Computed values

Formula; Symmetry; experiment; Functional; Calculated bandgap [eV]
Mn3PtB; Pm-3m; -; DFT-r2SCAN; 0.00
Al2Te2S; Cc; -; r2SCAN+rVV10; 2.35
Zn7Be7Se10S4; Cc; -; DFT-r2SCAN; 3.17
YTiF6; P-1; -; r2SCAN+U; 1.88
Bi2GeSe4; R-3m; -; r2SCAN+D4; 0.33
Ba2(SO5)(SO3); Pm; -; DFT-HSE06; 5.11
alpha-NiS; -; band gap 0.15 eV (hexagonal NiAs-type, low-temperature phase, single crystal, optical reflectivity); DFT-r2SCAN; 0.67
Ba2As; I41/amd; -; DFT-r2SCAN; 0.00
Ba2YBiO6; R-3; -; r2SCAN+rVV10; 2.83
CaCu2MnTc4O12; Immm; -; r2SCAN+U+rVV10; 0.49
Ca2As2O7; Imma; -; DFT-HSE06; 3.05
ZnWSiN4; P4122; -; DFT-r2SCAN; 0.67
monoclinic CrS; -; -; DFT-HSE06; 1.99
Mn3Ni14Be8Si3; P4/nmm; -; DFT-r2SCAN; 0.00
chalcopyrite ZnGeP2; I-42d; band gap 2.0 eV (single crystal, absorption edge and electroreflectance); HSE06 with spin-orbit coupling; 1.87
Hg3(BH4)2Te2; C2; -; r2SCANh; 3.37